Calculated properties

ordered BaS0.5Te0.5 [R3m, rhombohedral] was studied in r²SCAN (remark: without LO-TO splitting), where its ω_max(Γ) equals 183 cm-1. Cu3PtRh2 [Pm, monoclinic] was studied in HSE06, where its calculated band-gap energy equals 0.00 eV. tetragonal MoBaO4 was studied in vdW-DF3-opt1, where its volume equals 16.3 Å^3/atom. As measured, it has a volume of 16.67 Å³/atom (298 K, diffraction). Within SevenNet-0 (machine-learned potential), TaNb6In [Pm-3] is found to have a lowest zone-center optical phonon frequency (negative if imaginary) of 90.16 cm-1. Within HSE06+BSE, BN [F-43m] is found to have a n at 589 nm including e–h interaction of 2.240. When it is measured, the refractive index is 2.1 (300 K, infrared). Within SevenNet-0 (machine-learned potential), Rb4MgP2 [R-3m] (remark: without LO-TO splitting) is found to have an ω_max(Γ) of 429 cm-1. ordered MgS0.5Se0.5 [I-42d, tetragonal] was studied in LDA, where its formation enthalpy equals -1.30 eV/atom. Within rVV10, PtHgCl6 [C2/m, monoclinic] (uniaxial strain ε = -3% along [001]) is found to have a volume of 24.7 Å^3/atom. ScSbSeTe2 [C2/m, monoclinic] was studied in r²SCAN+rVV10, where its calculated band-gap energy equals 0.94 eV. Within GGA-PBEsol, GaMoTi2 [P4/mmm, tetragonal] is found to have an elastic-constant Debye temperature T_D of 395.6 K. Hf2Ti2CN3 [Imm2, orthorhombic] (in the Ti2Nb2CN3 lattice) was studied in GGA-PBEsol, where its calculated band-gap energy equals 0.00 eV. Zr3S3SeTe2 [Cm, monoclinic] (+3% (001) biaxial strain, out-of-plane dimension fixed) was studied in r²SCAN+D3(BJ), where its total energy per atom referenced to zero strain equals 21.82 meV per atom and its mean biaxial stress (tension positive) equals 4.195 GPa. Within HSE06@PBE, Ag2HgI4 [P-42m] is found to have a calculated lowest direct band-gap energy E_dir of 2.010 eV. Measurements on Ag2HgI4 (I-4) find a band gap of 2.45 eV (nanostructure, diffuse reflectance). Within GGA-PBEsol, Sc4TiO4 [I4/m] (on the lattice of Sc4TiN4) is found to have a ρ_ph(300 K) in the ab plane of 58.53 μΩ cm, a phonon contribution to the c-axis resistivity at 300 K of 133.2 μΩ cm, an electron-phonon coupling constant λ of 0.721 and an electron mean free path λ (300 K) of 2.115 nm. HgHfS2 [R-3m, rhombohedral] was studied in r²SCAN, where its calculated lowest direct band-gap energy E_dir equals 0.585 eV. Within r²SCAN, BiCoSe [Pmn21, orthorhombic] (in the CoBiTe lattice) is found to have an electronic density of states near the Fermi level (within about 0.2 eV) of 0.348 states/eV per atom. Within DD-r²SCANH, InTe [R3m, rhombohedral] is found to have a calculated lowest direct band-gap energy E_dir of 1.199 eV. Experimentally, InTe (tetragonal TlSe-type, I4/mcm) has a band gap of 0.4 eV (77 K, scanning tunnelling spectroscopy). VTa3Hf2C6 [P-3m1, trigonal] was studied in SevenNet-l3i5 (machine-learned potential), where its Voigt–Reuss–Hill shear modulus equals 164.6 GPa, its isotropic Young's modulus in the Voigt–Reuss–Hill (VRH) scheme equals 417.4 GPa, its elastic stiffness coefficient c11 equals 505.6 GPa, its elastic stiffness coefficient c12 equals 186.6 GPa, its elastic stiffness coefficient c13 equals 206.8 GPa and its elastic stiffness coefficient c33 equals 485.5 GPa. AuScTe3 [Cmc21, orthorhombic] was studied in LDA, where its electronic density of states near the Fermi level (within about 0.2 eV) equals 0.510 states/eV per atom. Al2Ga3P4N [R3m, rhombohedral] was studied in GGA-PBEsol, where its Voigt–Reuss–Hill shear modulus equals 46.15 GPa, its isotropic Young's modulus in the Voigt–Reuss–Hill (VRH) scheme equals 118.6 GPa, its elastic stiffness coefficient c11 equals 152.5 GPa, its elastic stiffness coefficient c12 equals 63.95 GPa, its elastic stiffness coefficient c13 equals 50.93 GPa and its elastic stiffness coefficient c33 equals 194.3 GPa. Within GAM, LiIrS2 [P-3m1] (remark: doubtful) is found to have a m_e* of 0.48 m_0. Ni3FeZr8 [P422, tetragonal] was studied in HSE06, where its volume equals 18.4 Å^3/atom. GaCu5 [Cmmm, orthorhombic] was studied in PET-OMat-S (machine-learned potential) (remark: without LO-TO splitting), where its ω_max(Γ) equals 222 cm-1. Within GAM, GaTa2C MAX phase [P63/mmc, hexagonal] is found to have a volume of 14.0 Å^3/atom. Within LDA, Al2Mn7 [P-3m1, trigonal] is found to have a net magnetic moment μ of 0.21 μB per atom. Within optB88-vdW, Pt2Ru [P-3m1, trigonal] is found to have a volume of 15.1 Å^3/atom. Within r²SCAN, Zr3Sc [P4/mmm, tetragonal] (in the YZr3 lattice) is found to have an electronic density of states near the Fermi level (within about 0.2 eV) of 1.399 states/eV per atom, a mean magnitude of the group velocity on the Fermi surface of 2.358 10⁵ m/s, a direction-averaged Drude plasma frequency of 3.428 eV, a Drude ħω_p (ab-plane component) of 3.525 eV, a c-axis Drude plasma frequency of 3.226 eV and a direction-averaged ρλ of 13.64 10⁻¹⁶ Ω m². CuTaTiC [R3m, rhombohedral] was studied in PET-MAD-S 1.6 (machine-learned potential) (remark: without LO-TO splitting), where its ω_max(Γ) equals 663 cm-1. Within LDA, YHBr2 [P63/mmc, hexagonal] (remark: without LO-TO splitting) is found to have an ω_max(Γ) of 1198 cm-1. CuZn2GaTe4 [I-42m] was studied in r²SCAN (remark: without LO-TO splitting), where its ω_max(Γ) equals 200 cm-1. ZnAuNb4C2 [P-6m2, hexagonal] was studied in PET-MAD-S 1.6 (machine-learned potential), where its volume equals 14.6 Å^3/atom. Within GGA-PBEsol, Ti4AlSiC2 [P-6m2] is found to have an elastic stiffness coefficient c33 of 306.9 GPa, an elastic stiffness coefficient c44 of 134.2 GPa, an isotropic Poisson ratio (VRH) of 0.190, a polycrystalline longitudinal sound velocity of 8.710 km/s, a transverse elastic wave velocity in the polycrystal of 5.391 km/s and an elastic-constant Debye temperature T_D of 750.8 K.